rocksalt nickel oxide by r2SCAN+D3 (remark: D3 may have made this false) => site-resolved spin magnetic moment of Ni 1.57 μ_B [measured: ordered moment 1.77 μB (rocksalt (cubic), antiferromagnetic, for Ni)]
NiSO4·H2O (space group #15) by rVV10 => site-resolved spin magnetic moment of Ni 1.60 μ_B
L21 Ni2MnGa by revPBE+D3 => site-resolved spin magnetic moment of Ni 0.38 μ_B, site-resolved spin magnetic moment of Mn 3.25 μ_B [measured: ordered moment 0.24 μB (L2_1, for Ni, extrapolated to 0 K, polarised neutron scattering), ordered moment 3.86 μB (L2_1, for Mn)]
Pr-Ni compound PrNi5 (space group #191) by r2SCAN+D3 (remark: 4f moments left out) => site-resolved spin magnetic moment of Ni 0.49 μ_B
orthorhombic Ruddlesden–Popper La4310 (space group #64) by vdW-DF3-opt2 => site-resolved spin magnetic moment of Ni 0.43 μ_B
C16 Zr2Ni by r2SCAN+D4 => site-resolved spin magnetic moment of Ni 0.00 μ_B
pyrite-type nickel disulfide (space group #205) by PBE0 => site-resolved spin magnetic moment of Ni 1.52 μ_B [measured: ordered moment 1.17 μB (for Ni)]
Heusler Ni2VGa by vdW-DF-cx => site-resolved spin magnetic moment of Ni 0.00 μ_B, site-resolved spin magnetic moment of V 0.00 μ_B
gamma′-trinickel aluminide (space group #221) by r2SCAN => site-resolved spin magnetic moment of Ni 0.37 μ_B [measured: ordered moment 0.075 μB (cubic Cu3Au type (L1_2), for Ni, magnetisation)]
Heusler Ni2MnIn by r2SCAN => site-resolved spin magnetic moment of Ni 0.56 μ_B, site-resolved spin magnetic moment of Mn 3.87 μ_B [measured: ordered moment 0.34 μB (for Ni, 15 K, XMCD), ordered moment 3.7 μB (for Mn, 15 K, XMCD)]
Heusler Ni2HfAl (space group Fm-3m) by BLYP => site-resolved spin magnetic moment of Ni 0.00 μ_B
ilmenite nickel titanate (space group #148) by r2SCAN+D3 => site-resolved spin magnetic moment of Ni 1.62 μ_B [measured: ordered moment 2.2 μB (trigonal, for Ni, 4.2 K)]